DFT results

At the r2SCAN level, NiCoFe (space group #156) (-3% strain applied along the [0001] axis) shows an electronic DOS in a window of about ±0.2 eV centered on the Fermi energy of 1.017 states/eV per atom, a mean carrier speed at the Fermi energy of 2.757 10⁵ m/s, a spin polarization ratio near the Fermi energy of -74.93 % and a highest spin moment of any atom of 2.744 Bohr magnetons.

At the PBE level, an isolated sheet of BN (uniaxial strain ε_xx = -1.2%, x ∥ shortest lattice vector) (remark: without LO-TO splitting) shows a highest-frequency Γ mode without LO–TO splitting of 1379 cm⁻¹.

At the HSE06@PBE level, Zn2SSe (space group P3m1) (-1.5% biaxial strain in the (0001) plane) shows a computed energy gap of 2.76 eV.

According to PBE+D3(BJ), Cd2Mg2Se3Te (space group #8) (-1.2% (001) biaxial strain) has a V/N of 28.3 Å³ per atom.

According to PBE, rock-salt NaBr (+1.5% (111) biaxial strain) has a V/N of 27.8 Å³ per atom. In experiments on unstrained NaBr (Fm-3m), the volume is 26.64 Å³/atom (diffraction).

According to HSE06, PbTiO3 (space group R32) has a computed minimum direct band gap of 1.416 eV.

According to PBE0@PBE, zinc-blende AlP has a computed minimum direct band gap of 4.639 eV. In experiments on it, the smallest direct gap is 3.63 eV (zincblende, at zone centre, extrapolated to 0 K).

According to PBE, YBiAl2O6 (space group I-42m) has a V/N of 10.7 Å³ per atom.